Calculated properties

1. CuBi (P63/mmc): PBE+D3(BJ) density of states N(E) averaged over approximately EF ± 0.2 eV 0.399 states/eV per atom, avg. Fermi velocity vF 8.902 10⁵ m/s
2. ordered NiGe0.25Si0.75 (R3): AM05 density of states N(E) averaged over approximately EF ± 0.4 eV 0.382 states/eV per atom
3. rock salt baria, (110) slab, t_film = 7.8 Å: DFT-PBE (remark: doubtful: it includes the strain energy of another functional's geometry) γ_surf 0.59 J/m2
4. indium(II) telluride (C2/m), (010) slab, t_film = 8.9 Å: DFT-PBEsol γ_surf 0.28 J/m2
5. α-moly disilicide (I4/mmm), (110) slab, t_film = 9.1 Å: DFT (LDA) work function Φ 4.71 eV [measured: MoSi2 (I4/mmm): work function = 4.5 eV (approximate mid-value of reported values)]
6. Zn2SiGeP4 (I-4): DFT-PBE polycrystalline longitudinal elastic wave velocity vl 6.305 km/s, transverse acoustic velocity vT in polycrystalline form 3.717 km/s, Debye temperature from elastic constants 452.4 K
7. ilmenite-type lithium metaniobate: DFT-PBE isotropic shear modulus μ (Hill approximation) 34.03 GPa, isotropic Young's modulus in the Voigt–Reuss–Hill (VRH) scheme 89.72 GPa, second-order elastic constant C11 206.6 GPa, second-order elastic constant C12 99.87 GPa, second-order elastic constant C13 16.93 GPa, second-order elastic constant C33 119.6 GPa [measured: LiNbO3 (R3c): shear modulus = 68 GPa, Young's modulus = 170 GPa]
8. Bi2InSbTe6 (Cm): PET-OMAD-S+D3(BJ) (machine-learned potential) formation energy per atom -0.20 eV per atom
9. ordered Ta0.5Nb0.5Ru (P4/mmm), (110) slab, t_film = 8.7 Å: DFT (LDA) density of states N(E) averaged over approximately EF ± 0.2 eV 1.027 states/eV per atom
10. ReCoP (Pnma), (010) slab, t_film = 7.6 Å: WC (remark: doubtful: it includes the strain energy of another functional's geometry) γ_surf 2.54 J/m2
11. CdHg5S5Se (P3m1), Br substituting for S (site 3 of 5), 1 in 15: DFT-PBE (remark: doubtful: it includes the strain energy of another functional's geometry) substitutional energy -0.14 eV
12. α-quartz GeO2 (P3121), (0001) surface, 9.6 Å film: HSEsol ionisation energy 9.66 eV
13. ordered InP0.6Sb0.4 (Imm2), (100) slab, t_film = 8.6 Å: r2SCAN+D3(BJ) ionisation energy 5.16 eV
14. tungsten mononitride (P63mc), phosphorus dopant on a nitrogen site (P_N), substitution level 1/18: rev-vdW-DF2 density of states N(E) averaged over approximately EF ± 0.4 eV 0.547 states/eV per atom
15. WMo2VS8 (Cm): GFN1-xTB (tight binding) density of states N(E) averaged over approximately EF ± 0.4 eV 0.447 states/eV per atom
16. ZrSnTe4, neutral Sn vacancy in a sheet, 36-atom cell: DFT-PBEsol density of states N(E) averaged over approximately EF ± 0.4 eV 0.356 states/eV per atom
17. HfSnS4 (P3m1): HSE06@PBE calculated largest gap near EF 1.910 eV, calculated electronic gap between occupied and empty levels 1.910 eV
18. TiVO4 (P21): WC density of states N(E) averaged over approximately EF ± 0.4 eV 0.408 states/eV per atom, DOS spin polarization near EF 88.51 %, maximum local spin moment 0.938 Bohr magnetons
19. Ga2Al3P2As3 (Imm2), (100) surface, 5.9 Å film: DFT-PBEsol ionisation energy 5.26 eV
20. WCr2Si6 (C222): SevenNet-0 (machine-learned potential) formation energy per atom -0.39 eV per atom
21. Al5In3N4P4 (Cm): PBE+D3(BJ) (remark: doubtful: it includes the strain energy of another functional's geometry) formation energy per atom -0.44 eV per atom
22. titanium(IV) oxide(B) (C2/m): DFT-PBEsol closest atom–atom distance 1.768 Å
23. zinc blende indium monoarsenide, iron dopant on an indium site (Fe_In), substitution level 1/16: DFT-PBEsol (remark: doubtful: the moment doesn't fit the electron count, so bands are partly filled on this k-mesh) total spin magnetic moment of the cell 3.963 Bohr magnetons, maximum local spin moment 2.880 Bohr magnetons
24. Mn3Ni6InGa2 (P-3m1), (10-10) slab, t_film = 10.8 Å: DFT-PBE work function Φ 4.29 eV
25. ThBiSe (P4/nmm), Lu substituting for Th, 1 in 8: r2SCAN+SOC (remark: doubtful) density of states N(E) averaged over approximately EF ± 0.4 eV 0.499 states/eV per atom
26. ordered W0.5Mo0.5O2, ruthenium dopant on a molybdenum site (Ru_Mo) in a sheet, substitution level 1/6: DFT-PBEsol substitutional energy 4.77 eV
27. Ba3Zr2O7 (I4/mmm), neutral zirconium-site vacancy (V_Zr), 24-atom simulation cell: DFT-r2SCAN avg. 1NN radial relaxation around the defect (+ outward, − inward) 0.109 Å, largest displacement magnitude among host-lattice atoms 0.269 Å
28. zinc blende gallium monoarsenide: MACE-MPA-0 (machine-learned potential) cell volume per atom 23.6 Å³/atom [measured: volume = 22.59 Å³/atom (diffraction)]
29. MgTaVO6 (Amm2): MACE-MPA-0+D3(BJ) (machine-learned potential) incompressibility 63 GPa
30. InGa4Sb5 (Cm), neutral H interstitial, 30-atom cell: DFT-r2SCAN (remark: doubtful) total spin magnetic moment of the cell 0.500 Bohr magnetons, maximum local spin moment 0.091 Bohr magnetons
31. GaAlAs2 (P3m1), neutral As vacancy (site 1 of 6), 48-atom cell: DFT-PBEsol (remark: doubtful: the moment doesn't fit the electron count, so bands are partly filled on this k-mesh) total spin magnetic moment of the cell 0.778 Bohr magnetons, maximum local spin moment 0.048 Bohr magnetons
32. ZrTa2C3 (Pmmn): rev-vdW-DF2 (remark: doubtful) density of states N(E) averaged over approximately EF ± 0.4 eV 0.285 states/eV per atom